Simulation summary

According to DFT (r2SCAN), SrCu2S2 (I41/amd) has a volume of 22.1 Å³ per atom.
At the r2SCAN+rVV10 level, orthorhombic MgSnAsP (I212121) shows a magnetic moment of 0.00 μB per atom.
At the BSE on r2SCAN level, monoclinic Mg2InPN4 (Pc) shows a linear dichroism of the N K edge of 1.79 Mb and a depth of the N K edge's first peak under the conduction band by the Bethe-Salpeter equation of 0.4 eV.
According to hybrid DFT (HSE06), rhombohedral La3YO6 (R-3) has a magnetic moment of 0.00 μB per atom.
According to r2SCAN+rVV10, orthorhombic LaAsTe (Pnma) has a volume of 28.6 Å³ per atom. In the lab, LaAsTe (Pnma) shows a volume of 28.05 Å³/atom (153 K, diffraction).
According to DFT (r2SCAN), the (100) surface of RaP8 (P-1) has an ionization energy of 4.64 eV.
According to strained cells' stresses (r2SCAN+rVV10), tetragonal Al4SnSb2Se (I-42m) has a longitudinal modulus, as AMSET was given it of 96 GPa.
According to DFT (r2SCAN), HgPb7 (Fm-3m) has a width of the hyperbolic range of photon energy of 0.00 eV, a chroma C* of 3, a lightness L* of 88, a redness a* of 1, a yellowness b* of -3 and a least plasma energy over polarisations of 6.06 eV.